First-principles data

## RuIrCo3 [Imm2]
SevenNet-0 (machine-learned potential) results
VRH shear modulus G: 58.08 GPa
Hill Young's modulus E_H: 163.1 GPa
VRH Poisson's ratio: 0.404
isotropic aggregate V_P: 5.293 km/s
transverse sound velocity v_t of the polycrystalline aggregate: 2.124 km/s
Debye temperature Θ_D from the average sound velocity: 311.8 K

## Ra2TeH2 [I4/mmm]
TASK results
calculated bandgap: 3.29 eV

## Y2AlCo2Ir [C2/m]
MACE-MPA-0 (machine-learned potential) results
volume per atom: 16.9 A^3/atom

## CaBiS2Br [C2/m], S-site As (4-fold site), 1 in 12
HSE06 hybrid DFT results
substitutional energy: 2.25 eV

## bct tin [I4/mmm], (101) slab, 10.3 Å film
WC results
remark: doubtful: it includes the strain energy of another functional's geometry
γ_surf: 0.48 J/m²
observed: Sn (I41/amd): mean surface energy 0.685 J/m² (at the melting point)

## ordered InP0.2As0.8 [I4/mmm]
DFT (PBEsol) results
volume per atom: 22.1 A^3/atom

## Ti5NbRu6 [Immm]
DFT (PBEsol) results
bulk modulus: 239 GPa

## BaSb3 [C2/m], Sb-site Ge (3-fold site), 1 in 24
HSE06 hybrid DFT results
average DOS within approximately ±0.4 eV of the Fermi level: 0.114 states/eV per atom

## Ti2Pt2GaSb [I-42d], (110) slab, 4.3 Å film
WC results
work function φ: 3.90 eV

## RhAgTe4 [P2/m], neutral vacancy on the Te sublattice (4-fold site), 24-atom cell, from the pure elements
HSE06 hybrid DFT results
remark: doubtful: it includes the strain energy of another functional's geometry
formation energy E_f: 1.78 eV

## Rh2B [Pnnm], (001) slab, 6.3 Å film
r2SCAN meta-GGA results
average nearest-neighbour interatomic distance: 2.043 Å
slab thickness d between the centres of the outermost atoms: 4.705 Å
shortest nearest-neighbor distance: 2.024 Å

## AuBS2 [P21]
DFT (PBEsol) results
transverse sound velocity v_t of the polycrystalline aggregate: 2.364 km/s
Debye temperature Θ_D from the average sound velocity: 302.0 K

## post-perovskite magnesium metagermanate, Mg-site Ni, 1 in 6
HSE06 hybrid DFT results
calculated max. energy gap near E_F: 4.333 eV
calculated energy of the lowest unoccupied state relative to the highest occupied state: 4.333 eV
net spin magnetic moment per cell: 2 Bohr magnetons
maximum local spin moment: 1.705 Bohr magnetons
observed: undoped MgGeO3 (Pbca): optical gap 5.68 eV (polycrystal, 295 K, diffuse reflectance)

## Nb3Pd [Pm-3n], neutral vacancy on the Nb sublattice, 32-atom cell
r2SCAN+SOC results
average DOS within approximately ±0.4 eV of the Fermi level: 0.970 states/eV per atom

## ScPdIn2, (001) film, about 11 Å thick (on the ordered crystal's own axes), with Sn for the outermost In
optB88-vdW results
work function φ: 4.34 eV

## Hf2Pt2InSb [Fdd2], neutral In vacancy, 24-atom cell, from the pure elements
MACE-MPA-0 (machine-learned potential) results
formation energy E_f: 2.63 eV

## Y2Ni2O5 [P42/m]
DFT (PBEsol) results
VRH shear modulus G: 70.95 GPa
Hill Young's modulus E_H: 187.2 GPa
elastic constant C11: 271.0 GPa
elastic constant C12: 121.8 GPa
elastic constant C13: 98.96 GPa
elastic constant C33: 382.9 GPa

## Na2LiCoH6 [P-3m1], (11-20) slab, 7.5 Å film
r2SCAN+rVV10 results
γ_surf: 0.54 J/m²

## MgCd5STe5 [P3m1], neutral Cd-on-Te antisite (site 1 of 5), 36-atom cell
BEEF-vdW results
remark: doubtful: the moment doesn't fit the electron count, so bands are partly filled on this k-mesh
calculated max. energy gap near E_F: 0.695 eV
calculated energy of the lowest unoccupied state relative to the highest occupied state: 0.000 eV

## Ba6Cu3Al2Ga19 [P2], far pair
r2SCAN meta-GGA results
remark: doubtful
average DOS within approximately ±0.4 eV of the Fermi level: 0.333 states/eV per atom

## Ni2Zn2Ge [P-3m1]
DFT (PBEsol) results
remark: without LO-TO splitting
ω_max(Γ): 276 cm^-1

## Ru2PdNiSi4 [Pm]
WC results
calculated bandgap: 0.00 eV

## Z phase (NbCrN), (101) slab, 8.3 Å film
DFT (PBEsol) results
γ_surf: 3.67 J/m²

## ThSi2-type yttrium disilicide, Si-site Pd, 1 in 20
HSE06 hybrid DFT results
substitutional energy: -3.09 eV